First-principles data

According to EV93, Cr$_5$Fe$_3$ (Cmmm) has a magnetic moment per atom of 0.81 Bohr magnetons per atom.

According to r2SCAN+D3(BJ)-ATM, Bi substituting for Se in a sheet of Sn2S3Se (1 in 6) (remark: doubtful) has a CBM depth below vacuum of 5.76 eV.

At the r2SCAN meta-GGA level, the CoFeNi$_3$(100) surface (I4mm) (3.7 Å thick layer) shows a magnetic moment per atom of 1.50 Bohr magnetons per atom.

At the HSE06 hybrid DFT level, neutral interstitial strontium (Sr$_{i}$) in GeO$_4$Sr$_2$ (I4/mmm) (supercell of 35 atoms) shows a calculated max. energy gap near E$_F$ of 2.752 eV and a calculated ε(lowest unoccupied) − ε(highest occupied) of 2.554 eV.

At the PET-OMat-S (machine-learned potential) level, FeGa$_4$IrY$_2$ (Amm2) (remark: not the ground state) shows an enthalpy of formation of -0.57 eV/atom.

At the DFT-LDA level, a neutral germanium antisite on the platinum site (GePt) in GaGePt (F-43m) (24-atom supercell, referenced to the pure elements) (remark: doubtful: it includes the strain energy of another functional's geometry) shows a defect formation enthalpy ΔH$_f$ of 1.91 eV.

According to HISS, a slab model of the (010) surface of C$_3$Si$_2$W (approximately 14 Å thick, indexed in the unit cell of the ordered structure) has a calculated energy gap of 0.00 eV.

At the HSE06 hybrid DFT level, the O$_2$Zr(010) surface (C2/m) (7.4 Å thick layer) shows a mean distance to the closest neighbouring atom of 1.986 Å, a height difference between the highest and lowest nuclei in the film of 6.045 Å and a minimum distance between any two atoms of 1.934 Å.

At the rev-vdW-DF2 level, LaN$_2$OTa (Pmc2$_1$) shows a calculated direct band gap of 1.589 eV. In the lab, LaN2OTa (alloy, Imma) shows a band gap of 2.0 eV (optical measurement).

According to AM05, the (10-10) surface of Nb2Ru (P-3m1) (15.6 Å film) has a DOS near E$_F$ (about ±0.2 eV) of 0.744 states/eV per atom.

At the MS0 level, a phosphorus substitutional on selenium (PSe) (site 6 of 6) in Se$_6$TaTe$_2$W$_3$ (P3m1) (site fraction 1/18) shows a DOS near E$_F$ (about ±0.4 eV) of 0.331 states/eV per atom.

At the GGA-PBEsol level, a slab model of the (100) surface of AlAu$_2$Ca$_2$ (about 15 Å thick, orientation given in the ordered crystal's axes, with copper in place of the outermost gold) shows a calculated energy gap of 0.00 eV.

According to r2SCAN meta-GGA, PdAu3 (P63/mmc) has a cell parameter a of 5.699 Å and a lattice parameter c of 4.795 Å.

According to r2SCAN+rVV10, ZrTa2C (Cmmm) (remark: doubtful: it includes the strain energy of another functional's geometry) has an enthalpy of formation of -0.51 eV/atom.

At the optB88-vdW level, Cl$_8$Hf$_3$Zr (Cm) (remark: doubtful: it includes the strain energy of another functional's geometry) shows a mixing energy relative to ZrCl$_2$ and HfCl$_2$ in the Fmm2 structure of 0.062 meV atom⁻¹.

At the SevenNet-0 (machine-learned potential) level, Pt substituting for Ni in Ti2Ni (Fd-3m) (1 in 8) shows a ΔE$_{sub}$ of -1.33 eV.

At the HISS level, a slab model of the (100) surface of Ba$_2$F$_6$Mg (about 8 Å thick, orientation given in the ordered crystal's axes, with bromine in place of the outermost fluorine) shows a calculated energy gap of 5.97 eV.

According to HSE06 hybrid DFT, the Ag$_2$InZr(110) surface (Fm-3m) (9.5 Å thick layer) has an electron work function of 4.47 eV.

According to N12, GeMn$_2$Si (P2$_1$) (remark: doubtful: it includes the strain energy of another functional's geometry) has a mixing energy relative to MnSi and MnGe in the P213 structure of 3.116 meV atom⁻¹.

At the DFT-LDA level, Cd$_3$Ir$_4$Si (Fmmm) shows a DOS near E$_F$ (about ±0.4 eV) of 0.488 states/eV per atom.

At the HSE06 hybrid DFT level, the BaBi$_2$In$_3$(110) surface (C2/m) (10.6 Å thick layer) (remark: doubtful: it includes the strain energy of another functional's geometry) shows an E$_{surf}$ of 0.33 J/m^2.

At the HSE06 hybrid DFT level, the (10-10) surface of Y3RhGa3Sn2 (P-62m) (18.6 Å film) shows a DOS near E$_F$ (about ±0.2 eV) of 0.288 states/eV per atom.

According to HSE06 hybrid DFT, Ba2Sb3AsP2 (P1) has a D$_{calc}$ of 5.220 g/cc, a mean distance to the closest neighbouring atom of 2.634 Å, a cell parameter a of 5.209 Å, a length of lattice vector b of 7.409 Å, a lattice parameter c of 7.488 Å and a mean nearest-neighbour (NN) distance of arsenic for a coordination number of 2 of 2.485 Å.

At the GGA-PBEsol level, a neutral Pt vacancy in YRhPt2 (P4/mmm) (32-atom cell) shows a DOS near E$_F$ (about ±0.4 eV) of 0.854 states/eV per atom.

At the GGA-PBEsol level, a platinum substitutional on palladium (PtPd) (12-fold site) in AuPd$_8$Sn$_6$ (R-3) (site fraction 1/16) shows a ΔE$_{sub}$ of 0.25 eV.

According to HSE06 hybrid DFT, the Co$_3$Ru$_2$(100) surface (C2/m) (3.6 Å thick layer) has a magnetic moment per atom of 2.20 Bohr magnetons per atom.

At the HSE06 hybrid DFT level, Ga$_2$SSe$_2$ (I4$_1$md) shows a calculated max. energy gap near E$_F$ of 2.872 eV and a calculated ε(lowest unoccupied) − ε(highest occupied) of 2.872 eV.

According to rVV10, neutral interstitial carbon (C$_{i}$) in CNb$_2$Se$_2$ (P-3m1) (supercell of 35 atoms) has a DOS near E$_F$ (about ±0.4 eV) of 0.291 states/eV per atom.

At the DFT-LDA level, an ultrathin sheet of KC$_2$N$_5$H$_4$O$_6$ (P1) (2L) shows a calculated direct band gap of 1.819 eV.

According to r2SCAN meta-GGA, a cadmium substitutional on zinc (CdZn) in Ag$_2$Mg$_5$Zn (Pbam) (site fraction 1/4) has a cell parameter a of 5.883 Å, a length of lattice vector b of 11.23 Å, a lattice parameter c of 4.617 Å, an average of the 8 shortest interatomic distances from the doping site of 2.894 Å and a relative change in volume per atom of 1.128 %.

According to r2SCAN+rVV10, the full-Heusler Cu$_2$InMn(110) surface (4.3 Å thick layer) has a DOS near E$_F$ (about ±0.2 eV) of 0.496 states/eV per atom, a spin polarisation in the vicinity of the Fermi level of -12.27 % and a largest local spin magnetic moment μ$_{spin}$ of 4.290 μ_B.

According to r2SCAN meta-GGA, Ga$_4$SrY (I-4m2) has a DOS near E$_F$ (about ±0.2 eV) of 0.524 states/eV per atom.